MACE-MPA-0+D3(BJ) (machine-learned potential) gives alpha-Si3N4 (space group P31c) (+1.5% uniaxial strain along [1-100]) a volume of 10.5 Å³ per atom. Measurements on unstrained Si3N4 (P31c) find a volume of 10.49 Å³/atom (diffraction).

r2SCAN meta-GGA predicts that ordered Sn₀.₁₂₅Si₀.₈₇₅C (space group Cm) ([001], [010] shear strain component = +4.5%) has a mean electron effective mass of 0.35 electron masses.

DFT-LDA predicts that Pb₅C₄Ge (space group R3m) (pressurized to 1.5 GPa) has a change in volume of -1.763 %.

r2SCAN meta-GGA gives Pt₂Si (space group P6₃/mmc) a density of states within about 0.2 eV of the Fermi level of 0.386 states/eV per atom.

SevenNet-l3i5+D3(BJ) (machine-learned potential) gives Sc2TiGeO7 (space group Cmc21) (remark: without LO-TO splitting) a highest zone-center phonon frequency of 874 cm⁻¹.

DFT (PBEsol) predicts that ordered Cs₀.₅Li₀.₅TaO₃ (space group P4/mmm) has a calculated smallest direct gap of 2.024 eV.

DFT-LDA gives Pd a bulk modulus of 230 GPa. As measured, Pd (Fm-3m) has a bulk modulus of 193.06 GPa (cubic, 298 K).

PBEsol0 predicts that Sr2InVS6 (space group Pmm2) (at 2 GPa) has a calculated band gap of 1.10 eV.

Stillinger-Weber (force field) gives Hg₆S₅Se (space group P3m1) a volume of 25.6 Å³ per atom.

DFT (PBEsol) gives NiSbSe₄ (space group P2/m) a shortest distance from Ni to its first shell of neighbours of 2.419 Å and a longest distance from Ni to its first shell of neighbours of 2.474 Å.

WC predicts that NiCuIn₄ (space group I422) (remark: doubtful: the k-mesh, or the interpolation on it, may be too coarse) has a density of states within about 0.2 eV of the Fermi level of 0.439 states/eV per atom.

DFT (PBEsol) gives NiAs-type CrTe (space group P6₃/mmc) a volume of 20.9 Å³ per atom. When it is measured, the volume is 21.31 Å³/atom (diffraction).

DFT-LDA gives VFe2Si (space group Fm-3m) a net magnetic moment of 0.19 μB per atom.

PBE+D3(BJ) predicts that Mo₃SnS₈ (space group Imm2) has a longest distance from S to its first shell of neighbours of 2.573 Å.

PET-OMAD-S (machine-learned potential) predicts that HfTiWSi₆ (space group P2) has a formation energy of -0.55 eV per atom.

DFT (PBE) gives RbTaO3 (space group R3m) a lowest optical phonon at the zone centre (negative if imaginary) of 139.9 cm⁻¹, a mean electronic relative permittivity of 5.152, a long-wavelength refractive index (mean over directions) of 2.270 and a birefringence (extraordinary less ordinary index) of -0.066.